DFT results

GeZrO4 in Cmmm, -1% [010] uniaxial strain; PBE0@PBE; calculated E_gap 3.97 eV
PtZrSi in F-43m; SevenNet-0 (machine-learned potential); cell volume per atom 19.3 Å3/atom [lab value: PtZrSi (Pnma): volume 16.17 Å³/atom (295 K, diffraction)]
ordered MgS0.8Se0.2 in Cm; WC (remark: doubtful); mh* (harmonic average over directions) 0.954 mₑ
NbZrN2 in Imma, +0.5% [100] uniaxial strain; r²SCAN; DOS near EF (about ±0.4 eV) 0.386 states/eV per atom; strain energy 0.279 meV/atom; uniaxial tensile stress (negative in compression) 1.750 GPa